DFT results

formula  space group  functional  volume [Å³/atom]  expt.
KAlAs2S5  C2  r2SCAN+rVV10  26.4  -
TlIr5Se8  C2/m  r2SCAN+rVV10  21.3  -
BaCuBi  P63/mmc  HSE  31.1  volume 30.43 Å³/atom (diffraction)
IrXeF7  P1  r2SCAN+D4  17.1  -
LiBaVS4  P4/nbm  GGA-PBE  27.7  -
Rh2O3  P21/m  r²SCAN  12.1  -
FeCrRh2O6  R3  r2SCAN+U  10.3  -
LiCaC2N  C2/m  GGA-PBEsol  12.4  -